Q: What does OFR2 give for MnCu4In (F-43m, no. 216) (up-up-down-down antiferromagnetic order)?
A: The D(E) averaged from about 0.4 eV below to about 0.4 eV above E_F is 0.436 states/eV per atom and the largest local spin magnetic moment μ_spin is 3.958 Bohr magnetons.
In the lab, MnCu4In (P63mc) shows an ordered moment of 4.5 μB (for Mn, at 22 K, by neutron diffraction).

Task: estimate the r2SCAN result for Bi2TeO6 (Aea2, no. 41).
Answer: unit-cell edge length a 5.385 angstrom, unit cell dimension b 16.70 angstrom, unit cell dimension c 5.395 angstrom, mass per unit volume 8.785 g/cm³, average nearest-neighbour interatomic distance 2.046 angstrom and shortest bond length from O to its first coordination sphere 1.870 angstrom

Task: estimate the r2SCAN+rVV10 result for SnGe3Se3Te (Pm, no. 6) ([010], [100] shear strain component = +1.12%).
Answer: electron effective mass m* 0.44 m0

Q: What does r2SCAN+rVV10 give for Hf3Mn3Ru4Ir2 (P4/mmm, no. 123)?
A: The average volume per atom is 15.3 Å³ per atom.